DFT results

With PBEsol, we obtain for Cu<sub>2</sub>CdSnSe<sub>3</sub>S (space group #8) a formation energy of -0.4 eV/atom.

With AM05+U, we obtain for Cs<sub>2</sub>SrZnBr<sub>6</sub> (space group #225) a K<sub>0</sub> of 23 GPa.

Calculations on TiNbCo<sub>6</sub> (space group #123) with r²SCAN (remark: doubtful) yield a calculated energy gap of 0.0 eV.

Calculations on BaSrZrPdO6 (space group F-43m) with r²SCAN (remark: doubtful: two programs disagree under PBEsol) yield a static relative permittivity of 29.

With r2SCAN+D3(BJ), we obtain for HfSn<sub>2</sub>S<sub>5</sub>Se (space group #8) (-4.5% [001] uniaxial strain) an atomic volume of 23 Å³ per atom.

With PET-MAD-S 1.6+D3(BJ) (machine-learned potential), we obtain for Zr<sub>2</sub>SnS<sub>5</sub>Te (space group #1) an isotropic shear modulus μ (Hill approximation) of 18.31 GPa, an isotropic Young's modulus in the Voigt–Reuss–Hill (VRH) scheme of 45.86 GPa and a Poisson's ratio (Hill) of 0.252.

With HSE06, we obtain for BaPtGa<sub>2</sub> (space group #166) a calculated energy gap of 0.0 eV.

With PBEsol, we obtain for Ta<sub>2</sub>O<sub>5</sub> (space group #65) a first-shell O bond distance (max.) of 2.195 Å.

Calculations on Co<sub>4</sub>PtNi (space group #191) with HSE06 (remark: doubtful: the run may have ended in a false, metastable or unconverged electronic or spin state) yield a lowest zone-center optical phonon frequency (negative if imaginary) of -471.0 cm⁻¹.

Calculations on B2 VRu (space group #221) ((110)-plane biaxial strain: +1%) with HSE06 yield an atomic volume of 13 Å³ per atom. When unstrained VRu (Pm-3m) is measured, the volume is 13.50 Å³/atom (diffraction).

With PBEsol, we obtain for MnAlSn (space group #62) a lowest zone-center optical phonon frequency (negative if imaginary) of 95.50 cm⁻¹.

Calculations on Ti<sub>6</sub>BP<sub>2</sub> (space group #189) with MACE-MPA-0 (machine-learned potential) yield an atomic volume of 14 Å³ per atom.

Calculations on CuZn<sub>2</sub>AlS<sub>4</sub> (space group #121) with PET-MAD-S 1.6 (machine-learned potential) yield a C44 of 46.15 GPa, a Poisson's ratio (Hill) of 0.313, a longitudinal sound velocity v<sub>l</sub> (polycrystalline) of 5.610 km/s, a shear sound speed (polycrystalline) of 2.928 km/s and a θ<sub>D</sub> from elastic constants of 365.6 K.

With r²SCAN, we obtain for KInSi (space group #187) (remark: doubtful: the gap is so narrow that the bands may be inverted) an effective mass of electrons of 0.47 m0.

Calculations on ZnSnF<sub>6</sub> (space group #148) ((0001)-plane biaxial strain: +1.5%) with r²SCAN yield a lowest zone-center optical phonon frequency (negative if imaginary) of 113.1 cm⁻¹, a mean high-frequency relative permittivity of 2.230, an orientationally averaged refractive index in the long-wavelength limit of 1.493 and an optical anisotropy Δn (n<sub>e</sub> − n<sub>o</sub>) of 0.008.

Calculations on TiPtS<sub>2</sub>Se<sub>2</sub> (space group #164) with HSE06+D3(BJ) yield a formation energy of -1.0 eV/atom.

Calculations on In2C3N6 (space group C2/m) (+1.5% uniaxial strain along [100]) with PBEsol yield a lowest zone-center optical phonon frequency (negative if imaginary) of 53.81 cm⁻¹.

Calculations on La<sub>2</sub>AuGe (space group #38) with PBEsol yield a lowest zone-center optical phonon frequency (negative if imaginary) of 73.40 cm⁻¹, a λ<sub>ep</sub> of 0.899 and a conduction-electron mean free path at 300 K of 2.285 nm.

Calculations on VReS3Te (space group #156) (on the lattice of MoReS3Te) with HSE06+D3(BJ) yield a calculated energy gap of 0.0 eV.

With TASK, we obtain for Rb<sub>2</sub>Li<sub>2</sub>PbO<sub>4</sub> (space group #12) a hole effective mass (harmonic mean over directions) of 2.336 m0.

With PET-MAD-S 1.6 (machine-learned potential), we obtain for AlB<sub>2</sub>P<sub>2</sub>Sb (space group #156) an atomic volume of 17 Å³ per atom.

With PET-OMat-S (machine-learned potential), we obtain for alpha-ZrSi (space group #62) an atomic volume of 18 Å³ per atom. Measurements on it find a volume of 17.41 Å³/atom (diffraction).

With r²SCAN, we obtain for Hg<sub>6</sub>S<sub>3</sub>Se<sub>2</sub>Te (space group #157) a formation energy of -0.2 eV/atom.

With PBEsol, we obtain for Nb<sub>2</sub>InB<sub>2</sub> (space group #65) an atomic volume of 13 Å³ per atom.

Calculations on In4Al3P2Sb5 (space group R3m) with r²SCAN yield a lowest zone-center optical phonon frequency (negative if imaginary) of 24.54 cm⁻¹.

With HSE06, we obtain for Mo<sub>3</sub>Al<sub>2</sub> (space group #127) (remark: doubtful: it includes the strain energy of another functional's geometry) a formation energy of 0.0 eV/atom.

With r²SCAN, we obtain for LaAu<sub>2</sub>Zn<sub>2</sub> (space group #139) (+1% [001] uniaxial strain) (remark: without LO-TO splitting) a maximum zone-center phonon frequency (no LO-TO splitting) of 161 cm⁻¹.

With r2SCAN+rVV10, we obtain for PtNiGeSi (space group Pmn21) a calculated energy gap of 0.0 eV.

Calculations on Cu<sub>2</sub>InAlS<sub>4</sub> (space group #121) with HSE06 yield a calculated lowest direct bandgap of 1.791 eV.

Calculations on Hf<sub>2</sub>VAu (space group #123) with SevenNet-0 (machine-learned potential) yield an isotropic shear modulus μ (Hill approximation) of 32.86 GPa, an isotropic Young's modulus in the Voigt–Reuss–Hill (VRH) scheme of 91.61 GPa, a C11 of 197.8 GPa, a C12 of 121.2 GPa, a C13 of 123.3 GPa and a C33 of 171.0 GPa.

Calculations on tetragonal BaO2 (space group I4/mmm) (+1.5% uniaxial strain along [001]) with LDA (remark: without LO-TO splitting) yield a maximum zone-center phonon frequency (no LO-TO splitting) of 928 cm⁻¹. As measured, unstrained BaO2 (I4/mmm) has a highest zone-centre phonon of 843 cm⁻¹ (powder, Raman).

With r²SCAN, we obtain for Li<sub>3</sub>SbS<sub>4</sub> (space group #215) ((001)-plane biaxial strain: +1%) a static relative permittivity of 7.